DFT results

Formula	Space group	Method	Remark	Enthalpy of formation [eV per atom]	experiment
Au3CsNI	P3m1	PBEsol	doubtful	0.1	-
Ag3CuO2	R-3m	MACE-MPA-0 (machine-learned potential)	-	-0.3	-
PdLiSi2	Cmcm	PBE	-	-0.3	-
Pb2SSe	R-3m	LDA	doubtful: it includes the strain energy of another functional's geometry	-0.6	-
In2Sc3N5	R-3m	PBE	doubtful: it includes the strain energy of another functional's geometry	-1.0	-
Heusler MnCo2Ti	Fm-3m	LDA	-	-0.2	-
TaTiN2	P-6m2	PET-OMAD-S (machine-learned potential)	-	-1.5	-
Ni8Ge3Si5	Pm	r2SCAN	-	-0.4	-
Ga2CdO4 spinel	-	LAK	doubtful: it includes the strain energy of another functional's geometry	-2.0	formation enthalpy = -1356 kJ/mol (298 K, Kubaschewski's thermochemical tables)
Y4Sb2Se3	P-43m	PET-OMat-S+D3(BJ) (machine-learned potential)	-	-0.9	-
MoNb2ZrN4	P-3m1	PBEsol	-	-1.1	-
BiAuLi2	Fm-3m	LDA	-	-0.5	-
Na2SiO3	Cmc21	PBEsol	-	-2.4	formation enthalpy = -1561.4 kJ/mol, or -2.6972 eV/atom (single crystal, 298.15 K, solution calorimetry)
Ga2TeSe	P-6m2	r2SCAN+D3(BJ)	doubtful: it includes the strain energy of another functional's geometry	-0.5	-
InAg	R-3m	PBE	-	0.0	-
Ru2LaKSe6	P4/mmm	WC	doubtful: it includes the strain energy of another functional's geometry	-0.6	-
Nb6SiAs	Pm-3	MACE-MPA-0 (machine-learned potential)	-	-0.4	-
SnCo3Rb2F12	R-3m	PBE+U	-	-2.7	-
In2PCl	P-6m2	rev-vdW-DF2	-	-0.3	-
PtTiS4	P2/m	PBE+D3(BJ)	-	-0.8	-
SnMg2SiO6	R3	PBEsol	-	-2.5	-
Mo2Se3Te	P-3m1	PET-OMat-S+D3(BJ) (machine-learned potential)	-	-0.6	-
Ga4Mo	Immm	PBEsol	-	0.1	-
Zn3InAlO6	R3m	PBEsol	-	-1.9	-
Ge6SSe3Te2	Pm	PET-OMAD-S (machine-learned potential)	-	-0.2	-
MoZr2HfSi4	Pmmm	PBEsol	-	-0.5	-
Ga8CuY2	P4/mmm	PBEsol	doubtful: it includes the strain energy of another functional's geometry	-0.4	-
W3NbSe8	Pmm2	rev-vdW-DF2	-	-0.6	-
Ba10InAl10Sn	Pmm2	PBE	doubtful: it includes the strain energy of another functional's geometry	-0.4	-
Zr3HfO8	C2/m	LDA	-	-3.9	-
V3Te4	P63/m	PBEsol	-	-0.3	-
Cu5Ta	P6322	PBEsol	doubtful: it includes the strain energy of another functional's geometry	0.2	-